sodium bismuth zirconium oxide (NaBiZr2O6) [R3] ((10-10) biaxial strain, ε = -2%) was studied in MACE-MPA-0+D3(BJ) (machine-learned potential), where its volume equals 13.6 Å³ per atom. intermetallic MnCoNi [P3m1] ((0001) biaxial strain, ε = -1.5%) was studied in MEAM (force field), where its volume equals 11.2 Å³ per atom. LaLuTa2O8 [C2] (+1% biaxial strain in the (001) plane) was studied in PET-OMat-S+D3(BJ) (machine-learned potential), where its volume equals 12.9 Å³ per atom. Within PET-OMAD-S (machine-learned potential), zirconium tungsten oxide (ZrWO5) [Pmn21] ((010) biaxial strain, ε = +3.6%) is found to have a volume of 15.0 Å³ per atom. zinc-blende magnesium sulfide was studied in PET-OMat-S (machine-learned potential), where its volume equals 23.1 Å³ per atom. In experiments on MgS (Fm-3m), the volume is 17.61 Å³/atom (diffraction). AgLaOSe [I41md] was studied in PET-MAD-S 1.6+D3(BJ) (machine-learned potential), where its volume equals 20.0 Å³ per atom. ordered Ge0.5Si4.5C [Cm] ((010) biaxial strain, ε = +1.5%) was studied in DFT-PBEsol, where its volume equals 16.7 Å³ per atom. Within PET-OMat-S (machine-learned potential), Fe2CoNi [Pmmm] is found to have a volume of 11.3 Å³ per atom. Within rev-vdW-DF2, MoTaS3Se [P3m1] ((0001) biaxial strain, ε = -0.5%) is found to have a volume of 19.1 Å³ per atom. cesium lead iodide [Pm-3m] was studied in DFT (LDA), where its volume equals 46.1 Å³ per atom. As measured, CsPbI3 (Pnma) has a volume of 44.51 Å³/atom (295 K, diffraction). Within PBE+D3(BJ), ReSSe [P-6m2] is found to have a volume of 17.9 Å³ per atom. Sn3Ge4Te7 [C2/m] was studied in DFT-r2SCAN, where its volume equals 29.0 Å³ per atom. lead tin oxide (PbSnO2) [P4mm] was studied in PBE+D3(BJ), where its volume equals 18.7 Å³ per atom. Within DFT (LDA), GdRu2 [Fd-3m] is found to have a volume of 17.0 Å³ per atom. Within DFT-PBEsol, ordered In0.5Al0.5P [P-4m2] ((001) biaxial strain, ε = -0.5%) is found to have a volume of 22.7 Å³ per atom. Within MACE-MPA-0+D3(BJ) (machine-learned potential), O3-NaRhO2 [R-3m] (-3% biaxial strain in the (0001) plane) is found to have a volume of 10.6 Å³ per atom. In experiments on unstrained NaRhO2 (R-3m), the volume is 10.75 Å³/atom (diffraction). Within revTPSS, CsLuHf2O6 [Amm2] (at 1.5 GPa) is found to have a volume of 13.8 Å³ per atom. Within DFT-PBE, lead zirconate [Pm-3m] (under 5 GPa) is found to have a volume of 14.4 Å³ per atom. As measured, PbZrO3 (Pbam) at ambient pressure has a volume of 14.27 Å³/atom (100 K, diffraction). Within DFT-PBE, lithium thallium bismuth selenide (LiTl2Bi3Se6) [C2/m] ((010) biaxial strain, ε = +1.5%) is found to have a volume of 29.5 Å³ per atom. Within DFT-PBEsol, ruthenium [Fm-3m] is found to have a volume of 13.4 Å³ per atom. Experimentally, Ru (P63/mmc) has a volume of 13.57 Å³/atom (diffraction). intermetallic Fe2CoPd [Cmmm] ((010) biaxial strain, ε = +1%) was studied in DFT-PBEsol, where its volume equals 12.1 Å³ per atom. Within DFT (LDA), Ga4Sb3As [P-43m] is found to have a volume of 26.4 Å³ per atom. hafnium tungsten oxide (HfWO4) [P4/mmm] was studied in DFT-PBEsol, where its volume equals 10.2 Å³ per atom. Within rVV10, ordered TaMoSe0.5Te3.5 [Pm] ((001) biaxial strain, ε = +1.5%) is found to have a volume of 27.0 Å³ per atom.